Simulation summary

- NaBi (space group P4/mmm): GGA-PBE heat of formation -0.3 eV/atom; vs lab value: formation enthalpy = -15.6 kcal/mol (298 K)
- Mg2Zn3CdSSe5 (space group No. 156): GGA-PBEsol (remark: doubtful: it includes the strain energy of another functional's geometry) heat of formation -0.8 eV/atom
- scandium aluminate (ScAlO3) (space group No. 12): GGA-PBE (remark: doubtful: it includes the strain energy of another functional's geometry) heat of formation -3.3 eV/atom
- ordered Si0.5Ge0.5O2 (space group No. 30): rSCAN (remark: doubtful: it includes the strain energy of another functional's geometry) heat of formation -2.3 eV/atom
- TaVNb2O10 (space group No. 8): r²SCAN heat of formation -2.8 eV/atom
- GeSb2Se2Te2 (space group No. 160): GGA-PBE (remark: doubtful: it includes the strain energy of another functional's geometry) heat of formation -0.1 eV/atom
- Ga6Te4SeS, sheet: r²SCAN heat of formation -0.5 eV/atom
- PtNiCu2 (space group No. 8): BLYP (remark: doubtful: it includes the strain energy of another functional's geometry) heat of formation 0.0 eV/atom
- Pd5Pt3Ge4Si4 (space group No. 8): PET-OMAD-S (machine-learned potential) heat of formation -0.6 eV/atom
- Hf3S5Se (space group R3), sheet, 1 layer: PET-OMat-S+D3(BJ) (machine-learned potential) heat of formation -1.6 eV/atom
- CuNiS2 (space group P3m1): GGA-PBEsol heat of formation -0.3 eV/atom
- PdSbTe (space group P213): GGA-PBE heat of formation -0.4 eV/atom
- CoNiCu2 (space group No. 47): MACE-MPA-0 (machine-learned potential) heat of formation 0.1 eV/atom
- MnFe3 (space group No. 187): PET-OMat-S (machine-learned potential) heat of formation 0.0 eV/atom
- PdIr3Co6 (space group No. 6): RPBE (remark: doubtful: it includes the strain energy of another functional's geometry) heat of formation 0.1 eV/atom
- titanium monosilicide (TiSi) (space group No. 65): PET-OMAD-S (machine-learned potential) heat of formation -0.6 eV/atom; vs lab value: TiSi (Pnma): formation enthalpy = -143 kJ/mol (mass spectrometry)
- Hf3Si3N8 (space group No. 5): SCAN (remark: doubtful: it includes the strain energy of another functional's geometry) heat of formation -1.5 eV/atom
- TaNb2CN2 (space group No. 71): GGA-PBE (remark: doubtful: it includes the strain energy of another functional's geometry) heat of formation -0.9 eV/atom
- FeCoNi (space group No. 107): WC (remark: doubtful: it includes the strain energy of another functional's geometry) heat of formation 0.0 eV/atom
- Nb12Al2GaSn (space group No. 202): r²SCAN heat of formation -0.2 eV/atom
- bismuth scandate (BiScO3) (space group No. 161): GGA-PBE heat of formation -2.4 eV/atom
- Mn3Co3AsSb2 (space group No. 189): GGA-PBE heat of formation 0.0 eV/atom
- Sn2Te2SSe (space group Cm): r²SCAN (remark: doubtful: it includes the strain energy of another functional's geometry) heat of formation -0.2 eV/atom
- BiSb3STe5 (space group Cm): r²SCAN+D3(BJ) (remark: doubtful: it includes the strain energy of another functional's geometry) heat of formation -0.1 eV/atom
- TaNbAsP (space group No. 8): PET-OMat-S (machine-learned potential) heat of formation -0.8 eV/atom
- ordered MoSe0.75Te1.25 (space group No. 6): DFT-LDA heat of formation -0.3 eV/atom
- GeSi9 (space group I-4m2): r²SCAN (remark: doubtful: it includes the strain energy of another functional's geometry) heat of formation 0.0 eV/atom
- RuCoGeSi (space group No. 4): MACE-MPA-0 (machine-learned potential) heat of formation -0.4 eV/atom
- ZrTi5N6 (space group C2/m): GGA-PBE heat of formation -1.7 eV/atom
- TiMoIr3Co3 (space group Pm): r²SCAN heat of formation -0.3 eV/atom
- IrPd2Ni3Si3 (space group Amm2): r²SCAN+rVV10 (remark: doubtful: it includes the strain energy of another functional's geometry) heat of formation -0.6 eV/atom
- lithium iodide (LiI) (space group No. 225): MACE-MPA-0 (machine-learned potential) heat of formation -1.3 eV/atom; vs lab value: formation enthalpy = -64.8 kcal/mol (single crystal, 298 K)